Calculated properties

ZnTlScO4 in R3m, #160 by r²SCAN → formation energy per atom -2.1 eV atom⁻¹
Ti2PdAu in Pmm2, #25, under uniaxial strain of +0.75% in the [001] direction by EAM (force field) → elastic strain energy 0.247 meV per atom, uniaxial stress (+ tensile, − compressive) 0.632 GPa
Y2CoAl8 in P4/mmm, #123 by r2SCAN+rVV10 → electronic density of states near the Fermi level (within about 0.4 eV) 0.298 states/eV per atom
cubic calcium stannate by PBE → atomic volume 13 Å3/atom [experiment: volume 12.28 Å³/atom (diffraction)]
InGa2As3 in Imm2, #44, under uniaxial strain of +4.5% in the [001] direction by PBEsol (remark: without LO-TO splitting) → maximum zone-center phonon frequency (no LO-TO splitting) 258 cm⁻¹
In3P2Sb in I-4m2, #119 by PBEsol → density 5.175 g/cc, avg. NN distance rNN 2.609 Å, cell parameter a 4.310 Å, lattice constant c 18.24 Å, mean distance between the phosphorus site and the 4 closest atoms 2.577 Å
GaAlSe3 in C2/m, #12, at 0.5 gigapascals by PET-MAD-S 1.6 (machine-learned potential) → atomic volume 22 Å3/atom
hafnium disilicide in Fddd, #70 by CHGNet 0.3.0 (machine-learned potential) → atomic volume 16 Å3/atom [experiment: HfSi2 (Cmcm): volume 16.23 Å³/atom (diffraction)]
Sc2InN3 in Immm, #71, sheared by +2.25% between the [100] and [010] axes by HSE06 → computed E_gap 2.2 eV
Hf2S3Se in P3m1, #156, sheared by +3.38% between the [0001] and [11-20] axes by PBE+D3(BJ) (remark: doubtful) → effective mass of electrons 0.61 m_e
WTi3 in R-3m, #166 by EAM (force field) → atomic volume 17 Å3/atom
K2BrI in P4/mmm, #123 by LDA → computed minimum direct energy gap 3.462 eV
beta-silicon nitride, under biaxial strain of +2% in the (0001) plane by GFN1-xTB (tight binding) → harmonic average of the effective mass of holes over crystal directions 1.833 m_e, elastic strain energy 11.40 meV per atom, average of the two in-plane principal stresses (tension taken as positive) 7.877 GPa
Bi2SeTe2, 2D form by r²SCAN → ionization potential (IP) 5.7 eV
PdNi3SiGe3 in Pm, #6, sheared by +3.38% between the [001] and [010] axes by PBEsol → avg. NN distance rNN 2.340 Å, minimum first-shell coordination distance d_min of Pd 2.421 Å, longest Pd bond length in the first coordination shell 2.907 Å
AlBP2 in P-4m2 by PBE → density 2.586 g/cc, avg. NN distance rNN 2.126 Å, cell parameter a 3.497 Å, lattice constant c 5.238 Å, mean distance between the aluminum site and the 4 closest atoms 2.324 Å
Mo4S5Se3 in P3m1, #156, under biaxial strain of -1% in the (0001) plane by GFN1-xTB (tight binding) (remark: doubtful: it relaxed to a cell whose proportions differ from the given one's by over 8%) → atomic volume 18 Å3/atom
Nb4AsP3 in C2, -3% uniaxial strain along [010] by PBEsol+SOC (remark: doubtful) → electronic density of states near the Fermi level (within about 0.2 eV) 0.120 states/eV per atom
zirconium titanate in I-4m2, #119, under uniaxial strain of +3% in the [001] direction by PBE → harmonic average of the effective mass of holes over crystal directions 3.663 m_e, elastic strain energy 4.001 meV per atom, uniaxial stress (+ tensile, − compressive) 3.425 GPa
Sn3Ge3Si4 in Imm2, +2.4% biaxial strain in the (100) plane by PBE → atomic volume 27 Å3/atom
Ta2TiC3 in P-3m1 by PBE → atomic volume 11 Å3/atom
Cu2AuIn in F-43m, at 4 GPa by PBEsol → electronic density of states near the Fermi level (within about 0.2 eV) 0.258 states/eV per atom, ⟨vF⟩ 12.96 10⁵ m/s
Zn2NCl in P3m1, #156, (0001)-plane biaxial strain: +3%, cell clamped out of plane by HSE06 → computed minimum direct energy gap 1.163 eV [experiment: unstrained Zn2NCl (Pna21): band gap 3.21 eV]
TiSiC2 in P6_3mc, #186 by PBE → effective mass of electrons 0.38 m_e
VCoSi in Pnma, #62 by PBEsol → cell parameter a 5.892 Å, unit-cell edge length b 3.520 Å, lattice constant c 6.751 Å, density 6.545 g/cc, avg. NN distance rNN 2.310 Å, minimum first-shell coordination distance d_min of Co 2.221 Å [experiment: a = 5.954, b = 3.596, c = 6.856 Å (293 K, diffraction, on the paper's own axes)]
InAl2B3N6 in P-6m2, #187 by LDA → computed E_gap 0.0 eV
BaSrHf2O6 in P4/mmm, #123, sheared by +2.4% between the [110] and [001] axes by rev-vdW-DF2 (remark: doubtful: the result may have an error that comes from the set-up or the analysis) → effective mass of electrons 0.46 m_e
In4Ga4S3Se5 in P3m1, #156 by PET-OMat-S+D3(BJ) (machine-learned potential) → atomic volume 26 Å3/atom
alpha-PbO2-type SnO2 in Pbcn by HSEsol → computed minimum direct energy gap 2.944 eV [experiment: SnO2 (Pbcn): band gap 3.74 eV (film, optical transmission)]
Cu2GaAlTe4 in I-4 by PBE → formation energy per atom -0.3 eV atom⁻¹
NbWS3Se in P3m1, -1.6% biaxial strain in the (0001) plane by optB88-vdW → electronic density of states near the Fermi level (within about 0.2 eV) 0.443 states/eV per atom
Co3NiB2 in Fmm2, +1.5% uniaxial strain along [010], other dimensions held by PBE → electronic density of states near the Fermi level (within about 0.2 eV) 1.200 states/eV per atom, spin polarization ratio near the Fermi energy -52.62 %, max. atomic spin moment ms 0.899 Bohr magnetons, elastic strain energy 2.261 meV per atom, uniaxial stress (+ tensile, − compressive) 5.806 GPa